{"compound": "rhombohedral Ba₂GaRh₂", "space_group": "R3̄m, No. 166", "method": "r2SCAN+rVV10", "average volume per atom [Å3/atom]": 31.1}
{"compound": "trigonal CaCl₆RbRu", "space_group": "P312, No. 149", "method": "r2SCAN+rVV10", "net magnetic moment μ [μB/atom]": 0.00}
{"compound": "orthorhombic Cu₆Ga₅Sc₃", "space_group": "Immm, No. 71", "method": "DFT (r2SCAN)", "density of states at the Fermi energy [per eV per atom]": 0.48}
{"compound": "BiNi2Te2", "space_group": "P63/mmc", "method": "r2SCAN+rVV10", "reflectivity at 450 nm [%]": 55, "reflectivity at 550 nm [%]": 54, "reflectivity at 633 nm [%]": 57, "reflectivity at 650 nm [%]": 57}
{"compound": "tetragonal Rb₄S₅U", "space_group": "I4/m, No. 87", "method": "hybrid DFT (HSE06)", "computed minimum direct band gap [eV]": 2.15, "computed band gap with SOC [eV]": 1.63, "computed minimum direct band gap with spin-orbit coupling [eV]": 1.76}
{"compound": "orthorhombic Br₂CrO₂V", "space_group": "Pmm2, No. 25", "method": "hybrid DFT (HSE06)", "computed minimum direct band gap [eV]": 2.48}
{"compound": "cubic InNi₂Zn", "space_group": "Fm3̄m, No. 225", "method": "DFT (r2SCAN)", "Drude plasma energy ħΩ_p [eV]": 6.88, "r.m.s. Fermi speed [×10⁵ m/s]": 6.89, "figure of merit ρ_0λ [×10⁻¹⁶ Ω m²]": 7.30}
{"compound": "tetragonal Al₂Au₇Mg", "space_group": "I4/mmm, No. 139", "method": "DFT (r2SCAN)", "E_form [eV atom⁻¹]": -0.35}
{"compound": "cubic IrLaP", "space_group": "P2₁3, No. 198", "method": "DFT (r2SCAN)", "La 5d orbital occupancy per atom": 2.1, "La 5d-band center vs. E_F (occupied states) [eV]": -2.79, "La 4f orbital occupancy per atom": 0.2, "La 4f-band center vs. E_F (occupied states) [eV]": -2.10, "Ir 5d orbital occupancy per atom": 8.1, "Ir 5d-band center vs. E_F (occupied states) [eV]": -3.13}
{"compound": "hexagonal Ba₄CuIr₂Zn", "space_group": "P6̄m2, No. 187", "method": "r2SCAN+rVV10", "average partial charge on barium by Bader partitioning [e]": 0.84, "average partial charge on iridium by Bader partitioning [e]": -1.49, "average partial charge on copper by Bader partitioning [e]": -0.29, "average partial charge on zinc by Bader partitioning [e]": -0.08}
{"compound": "monoclinic C₂HO₂Br₃", "space_group": "C2/c, No. 15", "method": "r2SCAN+rVV10 shifted to the HSE06 gap", "refractive index n (λ → ∞)": 1.79, "electronic dielectric constant": 3.21, "index of refraction n for 589 nm light": 1.83, "birefringence Δn at long wavelengths": 0.112, "birefringence Δn at 589 nm": 0.121, "constringence": 32}
{"compound": "orthorhombic Al₉Ga₂La₃", "space_group": "Immm, No. 71", "method": "DFT (r2SCAN)", "La 5d PDOS at E_F (states/eV/La atom)": 0.32, "La 4f PDOS at E_F (states/eV/La atom)": 0.095, "Ga 4s PDOS at E_F (states/eV/Ga atom)": 0.089, "Ga 4p PDOS at E_F (states/eV/Ga atom)": 0.14, "Al 3p PDOS at E_F (states/eV/Al atom)": 0.16}
{"compound": "tetragonal MnMo₂NSn", "space_group": "P4/mmm, No. 123", "method": "DFT (r2SCAN)", "Mo 4d orbital occupancy per atom": 5.2, "Mo 4d-band center vs. E_F (occupied states) [eV]": -2.77, "Mn 3d orbital occupancy per atom": 5.6, "Mn 3d-band center vs. E_F (occupied states) [eV]": -3.03, "Sn 5s orbital occupancy per atom": 1.3, "Sn 5s-band center vs. E_F (occupied states) [eV]": -9.02}
{"compound": "monoclinic O₃Rb₄Tl", "space_group": "Cc, No. 9", "method": "r2SCAN+rVV10", "net magnetic moment μ [μB/atom]": 0.00}
{"compound": "monoclinic Al₂Pd₂Pt₃", "space_group": "C2/m, No. 12", "method": "DFT (r2SCAN)", "stiffness coefficient c46 [GPa]": 5.0}
{"compound": "Tm3Cu4Sn4", "space_group": "Immm", "method": "DFT (r2SCAN)", "λ at the reflectance dip [nm]": 580, "reflectance at the dip [%]": 45}
{"compound": "orthorhombic Ag₂GaSr", "space_group": "Pnma, No. 62", "method": "DFT (r2SCAN)", "interband contribution to ε_2 at 0.5 eV": 52, "interband contribution to ε_2 at 0.75 eV": 41, "interband contribution to ε_2 at 1 eV": 45, "interband contribution to ε_2 at 1.25 eV": 30, "interband contribution to ε_2 at 1.5 eV": 28, "interband contribution to ε_2 at 2 eV": 22}
{"compound": "monoclinic FeIn₃O₁₀Ti₂", "space_group": "P2₁, No. 4", "method": "hybrid DFT (HSE06)", "computed minimum direct band gap [eV]": 3.64}
{"compound": "Ag2Te2Se", "space_group": "P-1", "method": "hybrid DFT (HSE06)", "computed band gap with SOC [eV]": 0.00}
{"compound": "tetragonal CuF₄Pb", "space_group": "I4/mcm, No. 140", "method": "hybrid DFT (HSE06)", "computed band gap [eV]": 4.15}
{"compound": "tetragonal Cl₄FRb₂V", "space_group": "P4/mmm, No. 123", "method": "r2SCAN+U+rVV10", "V_zz(Rb) [×10²¹ V/m²]": -1.44, "asymmetry parameter η of the Rb EFG tensor": 0.39, "Rb quadrupolar coupling magnitude [MHz]": 4.64, "Rb NQR frequency ν_NQR (highest line) [MHz]": 2.38, "V_zz(V) [×10²¹ V/m²]": -8.20, "asymmetry parameter η of the V EFG tensor": 0.46}
{"compound": "monoclinic K₂PmSmTe₄", "space_group": "P2/m, No. 10", "method": "hybrid DFT (HSE06)", "remark": "4f levels left out", "computed band gap [eV]": 1.86}
{"compound": "MoNi12Ga3", "space_group": "P4/mmm", "method": "DFT (r2SCAN)", "magnetic moment on the molybdenum atom [μB]": -0.04}
{"compound": "h-holmium manganite", "method": "r2SCAN+U", "average atomic basin volume of holmium from Bader analysis [Å³]": 12.5, "average atomic basin volume of manganese from Bader analysis [Å³]": 9.3, "average atomic basin volume of oxygen from Bader analysis [Å³]": 13.2}
{"compound": "orthorhombic Al₃La₃Zn₈", "space_group": "Immm, No. 71", "method": "DFT (r2SCAN)", "ratio of absorption cross-section to particle volume for a small sphere suspended in water at wavelengths of 400 to 700 nm [μm²/μm³]": 15, "ratio of absorption cross-section to particle volume for a small sphere suspended in water at wavelengths of 700 to 1350 nm [μm²/μm³]": 4.1}
{"compound": "Ba2AuIn2", "space_group": "C2/m", "method": "DFT (r2SCAN)", "density of states at the Fermi energy [per eV per atom]": 0.75}
{"compound": "hexagonal Ga₂Gd₃InMg₃", "space_group": "P6̄2m, No. 189", "method": "DFT (r2SCAN)", "average partial charge on gadolinium by Bader partitioning [e]": 1.31, "average partial charge on magnesium by Bader partitioning [e]": 1.36, "average partial charge on indium by Bader partitioning [e]": -3.00, "average partial charge on gallium by Bader partitioning [e]": -2.51}
{"compound": "orthorhombic GaGe₃Zr₂", "space_group": "Amm2, No. 38", "method": "DFT (r2SCAN)", "elastic shear modulus [GPa]": 82.2, "elastic modulus [GPa]": 200, "Poisson's ratio": 0.21, "volumetric mass density [g/cm3]": 7.18, "bulk modulus [GPa]": 115, "A_U": 0.30}
{"compound": "orthorhombic PScSe", "space_group": "Pnma, No. 62", "method": "DFT (r2SCAN)", "Sc 3d PDOS at E_F (states/eV/Sc atom)": 0.032, "P 3p PDOS at E_F (states/eV/P atom)": 0.036, "Se 4p PDOS at E_F (states/eV/Se atom)": 0.029}
{"compound": "orthorhombic platinum ditelluride", "space_group": "Pnma, No. 62", "method": "r2SCAN+rVV10", "computed band gap [eV]": 0.00, "expt.": "PtTe2 (1T monolayer, P-3m1): band gap 0.51 eV (monolayer, film, scanning tunneling spectroscopy)"}
{"compound": "tetragonal potassium tetrafluorocuprate(II)", "space_group": "I4/mmm, No. 139", "method": "DFT (r2SCAN)", "average volume per atom [Å3/atom]": 15.2, "expt.": "volume 15.64 Å³/atom (diffraction)"}
{"compound": "orthorhombic Ir₂RhZr₃", "space_group": "Immm, No. 71", "method": "DFT (r2SCAN)", "remark": "metallic, and in good metals electrons carry most of the heat", "bulk-to-shear modulus ratio": 3.27, "speed of longitudinal sound waves [km/s]": 4.81, "v_t [km/s]": 2.24, "mean acoustic wave velocity [km/s]": 2.53, "T_D [K]": 285, "κ_ph,min [W/(m·K)]": 0.75}